First-principles data

monoclinic Sn2GeSiO8 (space group C2), (001) biaxial strain, ε = -1.5% / GGA-PBEsol (remark: doubtful) / m_h* (harmonic average over directions): 6.155 m_e
monoclinic LaScSi2O7 (space group C2), (010) biaxial strain, ε = +2.4% / GGA-PBE / m_h* (harmonic average over directions): 2.477 m_e / E_strain: 10.23 meV/atom / ⟨σ_∥⟩ (tension positive): 5.336 GPa
trigonal AlBN2 (space group P-3m1), under 1.5 GPa / PBEsol+D3 / m_h* (harmonic average over directions): 2.347 m_e
tetragonal SnSi3Ge4 (space group P-4m2), +1.6% strain along [001], no Poisson relaxation / r²SCAN / m_h* (harmonic average over directions): 0.113 m_e / E_strain: 2.387 meV/atom / uniaxial stress σ (positive in tension): 2.065 GPa
rhombohedral Pb5SeTe4 (space group R-3m), -1.5% [11-20] uniaxial strain / GGA-PBEsol (remark: doubtful) / m_h* (harmonic average over directions): 0.102 m_e
trigonal PbSb2O6 (space group P-31m), (10-10) biaxial strain, ε = +0.8% / GGA-PBEsol / m_h* (harmonic average over directions): 0.679 m_e / E_strain: 0.884 meV/atom / ⟨σ_∥⟩ (tension positive): 1.241 GPa
monoclinic Ga3AlP3As (space group Cm), ε_biax = +3% in the (001) plane, all other strains zero / DFT-LDA / m_h* (harmonic average over directions): 0.178 m_e / E_strain: 21.95 meV/atom / ⟨σ_∥⟩ (tension positive): 5.368 GPa
monoclinic Mg5ZnO6 (space group C2/m), shear strain of +4.5% between the [001] and [010] directions / PBEsol+U (remark: doubtful) / m_h* (harmonic average over directions): 2.012 m_e
monoclinic YSc2InN4 (space group P2/m), -0.5% [001] uniaxial strain / r²SCAN / m_h* (harmonic average over directions): 0.430 m_e / E_strain: 0.344 meV/atom / uniaxial stress σ (positive in tension): -1.628 GPa
Cu2InGaO4 (space group P-3m1) / r²SCAN (remark: doubtful) / m_h* (harmonic average over directions): 3.082 m_e
monoclinic Sn3GeO8 (space group P2) / GGA-PBE (remark: doubtful) / m_h* (harmonic average over directions): 0.986 m_e
Si2GeO6 (space group C2), +2.4% biaxial strain in the (001) plane / rev-vdW-DF2 (remark: doubtful) / m_h* (harmonic average over directions): 3.201 m_e
rhombohedral Y2Sc2InN5 (space group R3m), (11-20) biaxial strain, ε = -4.5% / DFT-LDA / m_h* (harmonic average over directions): 0.744 m_e
rhombohedral GeSi4 (space group R3m), +2% [0001] uniaxial strain / GGA-PBEsol / m_h* (harmonic average over directions): 0.186 m_e / E_strain: 4.362 meV/atom / uniaxial stress σ (positive in tension): 3.393 GPa
trigonal InGa7S8 (space group P3m1) / DFT-LDA / m_h* (harmonic average over directions): 0.351 m_e
InGaS2, sheet / DFT-LDA (remark: doubtful) / m_h* (harmonic average over directions): 4.140 m_e
β-NaFeO2-type MgSiN2 / DFT-LDA / m_h* (harmonic average over directions): 1.332 m_e
KLaHf2O6 (space group Amm2) / GGA-PBE / m_h* (harmonic average over directions): 1.292 m_e
α-quartz SiO2, (0001) biaxial strain, ε = -2.4% / PW91 (remark: doubtful) / m_h* (harmonic average over directions): 3.617 m_e
VCl2 (space group C2/m), -3% biaxial strain in the (001) plane, other dimensions held / PBE+D3(BJ) (remark: doubtful) / m_h* (harmonic average over directions): 6.258 m_e
TaNbO5 (space group P2/m) / GGA-PBE (remark: doubtful) / m_h* (harmonic average over directions): 5.438 m_e
rhombohedral ScIn2AlO6 (space group R3), +2% strain along [0001], no Poisson relaxation / GGA-PBEsol (remark: doubtful) / m_h* (harmonic average over directions): 2.148 m_e
tetragonal BaSrHf2O6 (space group P4/mmm), under 4.5 GPa / TPSS (remark: doubtful) / m_h* (harmonic average over directions): 1.255 m_e
orthorhombic Cu3TaAs2I2 (space group Cmm2) / GGA-PBEsol / m_h* (harmonic average over directions): 0.413 m_e
hexagonal WS2 (space group P63/mmc), +0.75% [1-100] uniaxial strain / GLLB-SC / m_h* (harmonic average over directions): 0.630 m_e [expt.: WS2 (single-layer 2H, P63/mmc): hole mass 0.45 m_e (monolayer, doped, 85 K, ARPES)]
rhombohedral AgAlO2 (space group R-3m) / GGA-PBEsol (remark: doubtful) / m_h* (harmonic average over directions): 1.265 m_e
monoclinic W4Se5Te3 (space group Cm) / r²SCAN+rVV10 (remark: doubtful) / m_h* (harmonic average over directions): 0.996 m_e
hexagonal In2PI (space group P-6m2), under 1 GPa / rev-vdW-DF2 (remark: doubtful: the gap is so narrow that the bands may be inverted) / m_h* (harmonic average over directions): 0.610 m_e
LiAlO2 (space group P4mm), on the lattice of LiGaO2 / rev-vdW-DF2 (remark: doubtful) / m_h* (harmonic average over directions): 1.144 m_e
Al2PAs (space group F-43m) / r²SCAN / m_h* (harmonic average over directions): 0.307 m_e / G_H: 48.26 GPa / polycrystalline Young's modulus (Hill): 121.2 GPa / highest Gamma-point phonon wavenumber of the calculated cell: 418.9 1/cm / ΔE relative to the R3m configuration: -0.011 meV/atom
monoclinic Mg3Zn5O8 (space group Cm) / mBJ / m_h* (harmonic average over directions): 1.296 m_e
InAlSe3 (space group Cm) / GGA-PBEsol / m_h* (harmonic average over directions): 0.699 m_e